Simulation summary

When Na3CuFe2O6 (R-3m) is calculated with r2SCAN+U (remark: the magnetic order is undecided), the largest atomic moment is 4.02 μB, the magnetisation is 0.00 T and the lead of parallel spins over the best other order is -2 meV per magnetic atom. We ran r2SCAN+U on CrNdSrO<sub>4</sub> (I4mm, tetragonal) (remark: 4f moments left out) and found that its largest atomic moment is 2.32 μB, its magnetisation is 0.00 T and its lead of parallel spins over the best other order is -82 meV per magnetic atom. When Mn<sub>3</sub>LiSe<sub>4</sub> (I-42m, tetragonal) is calculated with DFT (r2SCAN), the largest atomic moment is 4.11 μB, the magnetisation is 0.00 T, the size of the spin polarisation at Fermi level is 0.0 % and the lead of parallel spins over the best other order is -8 meV per magnetic atom. When Os<sub>4</sub>GdGeSi (Cmmm, orthorhombic) is calculated with DFT (r2SCAN), the largest atomic moment is 7.05 μB, the magnetisation is 0.00 T and the size of the spin polarisation at Fermi level is 2 %. We ran DFT (r2SCAN) on Na4AgTeO6 (C2/m) and found that its largest atomic moment is 0.36 μB, its magnetisation is 0.00 T and its lead of parallel spins over the best other order is -67 meV per magnetic atom. We ran r2SCAN+U on Ni<sub>2</sub>Li<sub>3</sub>SbO<sub>6</sub> (C2/m, monoclinic) and found that its largest atomic moment is 1.69 μB, its magnetisation is 0.00 T and its lead of parallel spins over the best other order is -1 meV per magnetic atom. Measurements on it find an ordered moment of 1.62 μB (for Ni, at a low temperature, by neutron diffraction, on a powder). We ran r2SCAN+U on ReTiSr<sub>2</sub>O<sub>6</sub> (P4/m, tetragonal) and found that its largest atomic moment is 1.07 μB, its magnetisation is 0.00 T and its lead of parallel spins over the best other order is -371 meV per magnetic atom. We ran DFT (r2SCAN) on NaAgMnI4 (I-4) and found that its largest atomic moment is 4.44 μB, its magnetisation is 0.00 T and its lead of parallel spins over the best other order is -1 meV per magnetic atom.